Calculated properties

| crystal | space group | system | experimental value | theory | remark | room-temperature resistivity [micro-ohm cm] |
|---|---|---|---|---|---|---|
| TaNbV4 | F-43m, no. 216 | - | - | DFT-PBEsol | - | 92.6 |
| In2GaTe2Se | P-3m1, no. 164 | - | - | DFT-PBEsol | - | 23.8 |
| TaNbSi2C4 | P3m1, no. 156 | - | - | DFT-r2SCAN | - | 104.4 |
| Ti4SbN2S | P-6m2, no. 187 | lattice fixed to that of Ti4AsN2S | - | DFT-r2SCAN | - | 20.3 |
| VTiCN | R3m, no. 160 | - | - | DFT-r2SCAN | - | 41.1 |
| YSc2Ni3 | P4/mmm, no. 123 | - | - | DFT-r2SCAN | - | 12.6 |
| TiTaSi4 | F222, no. 22 | - | - | DFT-PBEsol | - | 11.5 |
| Lu3C2 | P-3m1, no. 164 | lattice fixed to that of Y3C2 | - | DFT-PBEsol | doubtful | 65.2 |
| HfNbCSb | P63mc | - | - | DFT-PBEsol | - | 21.4 |
| Zr2Cu2GeSiSb2 | P-4m2 | - | - | DFT-r2SCAN | - | 27.7 |
| AgNiZn2 | P4/mmm, no. 123 | - | - | DFT-PBEsol | - | 7.4 |
| TaWIr6 | P-6m2, no. 187 | - | - | DFT-r2SCAN | - | 14.6 |
| Ti2Ru3AgAl2 | P4/mmm, no. 123 | - | - | DFT-PBEsol | - | 17.2 |
| Ru2Cu | I4/mmm, no. 139 | lattice fixed to that of Ru2Pt | - | DFT-r2SCAN | - | 10.4 |
| MoTa2W3 | Amm2, no. 38 | - | - | DFT-PBEsol | - | 4.0 |
| Sc2ZrN3 | Immm, no. 71 | - | - | DFT-r2SCAN | - | 11.3 |
| YSc3C2Se2 | P3m1, no. 156 | lattice fixed to that of YSc3C2S2 | - | DFT-PBEsol | doubtful | 43.4 |
| Pd3Ag | I4/mmm, no. 139 | - | - | DFT-PBEsol | - | 13.4 |
| TiNbAu | P4/nmm, no. 129 | - | - | DFT-r2SCAN | - | 27.8 |
| FeB-type TiSi | - | biaxially strained by +1% in the (001) plane, cell otherwise fixed | unstrained TiSi (orthorhombic, Pnma): resistivity 63 μΩ cm | DFT-PBEsol | - | 21.0 |
| TiPdSi | P63mc, no. 186 | - | - | DFT-PBEsol | - | 48.1 |
| RhPt | P4/mmm | - | - | DFT-r2SCAN | - | 7.3 |
| PtCu5 | P-62m | - | - | DFT-PBEsol | - | 3.7 |
| MgLaRhSi2 | I-4m2, no. 119 | - | - | DFT-PBEsol | - | 24.6 |
| IrRhZn4Si2 | P-6m2, no. 187 | - | - | DFT-r2SCAN | - | 13.1 |
| Zr3C2 | R-3m, no. 166 | - | - | DFT-PBEsol | - | 19.4 |
| TiTaNiAu | P4mm | - | - | DFT-r2SCAN | - | 15.1 |
| Ag3In | Pmm2, no. 25 | - | - | DFT-r2SCAN | doubtful: the cells may differ in a second way, such as a distortion that only some of them made, so their differences needn't come from the stated change | 6.0 |
| Sr2Al3Zn | R-3m, no. 166 | - | - | DFT-PBEsol | - | 20.7 |
| TaNb2W3 | P4/mmm, no. 123 | - | - | DFT-r2SCAN | - | 6.1 |
| Y2SbTe | P4/mmm, no. 123 | lattice fixed to that of In2SbTe | - | DFT-r2SCAN | - | 22.5 |
| Heusler ScPd2Sn | Fm-3m | +3% uniaxial strain along [001] | unstrained ScPd2Sn (Fm-3m): resistivity 86.38 μΩ cm (polycrystal, 300 K, ac van der Pauw four-probe) | DFT-r2SCAN | - | 49.3 |